First-principles data

Q: What does hybrid DFT (HSE06) give for interstitial C near the interface of SiO2 on 4H-SiC(11-20) (0.9 Å into the amorphous SiO2 from interface 1, bonded to 1 C + 1 O at charge +2, bonded to 1 O at charge -2) (remark: one site in one model; one charge is only metastable; includes a wider rearrangement of the stack; the defect moves or rebonds away from this site; not converged with the cell's size; its depth differs with its charge; this method missed its lab check; includes rebonding)?
A: The mass-weighted displacement ΔQ between the charge states (0/-2) is 10.0 amu^½ Å.

Task: estimate the hybrid DFT (HSE06) result for the (V_O–V_O) defect complex in polar orthorhombic HfO2 (space group Pca21, No. 29) (charge +1, spin 1/2, on the O site with 3 Hf at a mean 2.10 Å and the O site with 4 Hf at a mean 2.18 Å, about C1 symmetry, nucleus: Hf with 5 O at 2.03 to 2.22 Å, 3.85 Å from the atom with the most spin) (remark: hardly checked against measurements for such a metal; the electron may be partly the host's own; the orbital term is left out, and may be large; the isotropic part lacks core polarization).
Answer: isotropic ¹⁷⁷Hf hyperfine coupling a 28.0 MHz and axial ¹⁷⁷Hf hyperfine coupling b (A∥ = a + 2b) 7.76 MHz

Task: estimate the HSE06 on r2SCAN geometries result for a Zn atom (bonded to 5 O; to 4 O without the defect; 3.34 Å from the defect) at an O vacancy (charge +2; the missing O was bonded to 2 In and 2 Zn; nearest metals In at 2.1 Å, Zn at 2.6 Å, Zn at 2.6 Å, In at 2.7 Å and Zn at 3.2 Å) in indium zinc oxide (amorphous, 1 In per 3 Zn) (remark: such values missed their lab check; a learned potential made the glass; includes a lasting rearrangement of the glass).
Answer: quadrupole coupling C_Q of ⁶⁷Zn 30.7 MHz

Task: estimate the ωB97M-V//ωB97X-D3(BJ) result for the gas-phase ion-pair formation e⁻ + ZnMe2(NH3) → ZnMe(NH3)⁺ + CH3⁻ + e⁻ (remark: not checked against measurements).
Answer: thermochemical threshold energy at 0 K 8.10 eV

Q: What does DFT (PBEsol) give for orthorhombic Y2Ni2In (space group Cmmm, No. 65) (r2SCAN structure, axes c < a < b)?
A: The mean Fermi velocity is 5.20 ×10⁵ m/s.

Task: estimate the DFT (PBEsol) result for YIr2Si2 (space group I4/mmm).
Answer: lattice constant a 4.0382 Å and lattice constant c 9.9048 Å
In experiments on it, a = 4.048 Å (ThCr2Si2-type (low-temperature polymorph), 300 K, powder XRD).

Q: What does HSE06//r2SCAN+rVV10 give for the removal of one surface atom as ZnF2(g) on hydroxylated wz-ZnO(0001) with a bridging OH density of 5.6 nm⁻², after HF adsorption to 5.5 nm⁻² (1.08 nm² cell) (remark: not checked against measurements; a rebuilt layer, which a real surface needn't reach; an upper bound; the polar slab has an unscreened field)?
A: The removal energy (at the easiest site found, with any ligands taken from the surface) is 3.68 eV.

Q: What does r2SCAN+rVV10 give for the reaction Ca* + 2 F* + 2 Sn(acac)2(g) → Ca vacancy + Ca(acac)2(g) + 2 SnF(acac)(g) at a top Ca atom (originally bonded to 7 F) on CaF2(111) surface (1.52 nm² cell) (remark: this method missed its lab check on which materials etch)?
A: The overall reaction energy per atom removed is 4.93 eV.